Computed values

PBEsol gives SnBiSbTe₄ [C2/m] a volume of 31 Å³/atom.
SevenNet-0 (machine-learned potential) gives Sn2Si3GeC4 [P3m1] a volume of 15 Å³/atom.
PBEsol predicts that Cs₂Pb₂Cl₃I₃ [Pmmm] has a volume of 42 Å³/atom.
PBE gives TiCrAlC [P3̄m1] a volume of 12 Å³/atom.
LDA gives PdNi₃GeSi [P2₁/m] a volume of 12 Å³/atom.
PET-OMAD-S+D3(BJ) (machine-learned potential) predicts that rutile SnO2 [P42/mnm] has a volume of 12 Å³/atom. Experimentally, it has a volume of 11.97 Å³/atom (diffraction).
CHGNet 0.3.0 (machine-learned potential) gives Li₄Mn₃FeAs₄O₁₆ [Pm] (remark: not the ground state) a volume of 12 Å³/atom.
PET-MAD-S 1.6 (machine-learned potential) predicts that ZrTiSiGe [P2₁/m] has a volume of 17 Å³/atom.
PBEsol gives muriate of potash a volume of 30 Å³/atom. Measurements on KCl (Fm-3m) find a volume of 31.15 Å³/atom (diffraction).
PBE gives monoclinic digallium trisulfide a volume of 23 Å³/atom. Experiment gives it a volume of 21.34 Å³/atom (294 K, diffraction).
PBEsol predicts that Ba3Ca3Hg4 [Amm2] has a volume of 35 Å³/atom.
PET-OMat-S (machine-learned potential) predicts that In3Ga2Al3N8 [Cm] has a volume of 13 Å³/atom.